crystal & space group & case & experiment & method & remark & result \\
\hline
tetragonal barium titanium oxide & - & +1% [001] uniaxial strain, lateral dimensions fixed & - & rigid-ion Morse (force field) & doubtful & energy relative to the unstrained cell 0.880 meV/atom; uniaxial stress, positive in tension 2.164 GPa \\
NbTa2CN2 & P-6m2 & - & - & PBEsol & - & volume 10.8 Å³/atom \\
PbSb2Nb2O9 & I4/mmm & - & - & MACE-MPA-0+D3(BJ) (machine-learned potential) & - & formation energy -2.04 eV/atom \\
Co3Ni3P2As4 & Cm & +1.6% biaxial strain parallel to (010) & - & PBEsol & - & lattice constant a 18.64 Å; lattice constant b 3.331 Å; lattice constant c 5.055 Å; density 7.561 g/cm³; mean distance to the nearest neighbour 2.244 Å; shortest distance from As to its first shell of neighbours 2.265 Å \\
tantalum chromium nitride (Ta7CrN8) & P-3m1 & - & - & PBE & doubtful: it includes the strain energy of another functional's geometry & formation energy -0.83 eV/atom \\
Sc3Al2N5 & C2/m & - & - & PET-OMAD-S (machine-learned potential) & - & volume 10.1 Å³/atom \\
scandium lutetium tantalum oxide (ScLuTa2O8) & P2 & +3% [001] uniaxial strain & - & PBE & - & volume 12.6 Å³/atom \\
aluminum triiodide & - & free-standing 2D crystal, under an in-plane biaxial strain of +2% & - & PBE & - & electron affinity 3.87 eV \\
PtSiCSn & P3m1 & - & - & rev-vdW-DF2 & - & formation energy 0.13 eV/atom \\
rubidium hexafluorohafnate & P-3m1 & - & - & SCAN & - & electron effective mass 0.57 m_e \\
Ag4CuPdIn2 intermetallic & Pmm2 & - & - & PBE & - & elastic Debye temperature 195.2 K \\
manganese niobium sulfide (MnNbS4) & Amm2 & (100) plane strained biaxially by +2.4%, remaining dimensions unchanged & - & rev-vdW-DF2 & - & magnetic moment 0.00 μB/atom \\
calcium chromium antimonide (Ca5Cr2Sb6) & Pbam & - & - & PBE & - & formation energy -0.57 eV/atom \\
YCr4Mn4Fe4 intermetallic & I4/mmm & - & - & PBE & - & largest spin moment on one atom 1.250 μB \\
cesium hexaiodostannate(IV) & Fm-3m & - & - & HSE06 & - & theoretical smallest direct gap 0.990 eV \\
gallium(III) phosphide & - & +2.4% biaxial strain parallel to (001) & unstrained GaP (zinc blende, F-43m): band gap 2.26 eV (indirect) & HSE06@PBE & - & theoretical band gap 1.91 eV \\
RbAuC2N2 & R-3 & - & RbAuC2N2 (C2/c): volume 22.07 Å³/atom (diffraction) & PBE & - & volume 27.3 Å³/atom \\
hafnium titanium zirconium selenide (HfTiZr2Se8) & C222 & - & - & AM05 & - & formation energy -1.14 eV/atom \\
FeNi2O4 & Fd-3m & -0.75% biaxial strain in the (001) plane & - & PBEsol & doubtful & density 6.198 g/cm³; mean distance to the nearest neighbour 1.832 Å; shortest distance from Ni to its first shell of neighbours 1.961 Å; longest distance from Ni to its first shell of neighbours 1.975 Å; strain normal to the (001) plane 1.228 % \\
GaBAsSb & R3m & - & - & PET-OMat-S (machine-learned potential) & doubtful: it includes the strain energy of another functional's geometry & formation energy 0.23 eV/atom \\
NaCl-type gadolinium mononitride & - & - & a = 4.974 Å, density 9.1 g/cm³ (cubic, theoretical density) & PBEsol & - & lattice constant a 4.925 Å; density 9.524 g/cm³; mean distance to the nearest neighbour 2.462 Å; shortest distance from N to its first shell of neighbours 2.462 Å; longest distance from N to its first shell of neighbours 2.462 Å \\
Hf2Ti5IrSi8 & Pm & +3.6% biaxial strain in the (010) plane & - & r2SCAN & - & volume 15.8 Å³/atom \\
SnCd2Se3 & I4/mmm & +2.4% biaxial strain in the (100) plane & - & PBE & - & density of states within about 0.2 eV of the Fermi level 0.191 states/eV per atom; energy relative to the unstrained cell 7.754 meV/atom; mean in-plane stress, positive in tension 2.058 GPa \\
InGaBi2 & P4/mmm & +4.5% biaxial strain in the (001) plane & - & WC & doubtful & mean Fermi velocity 9.169 10⁵ m/s \\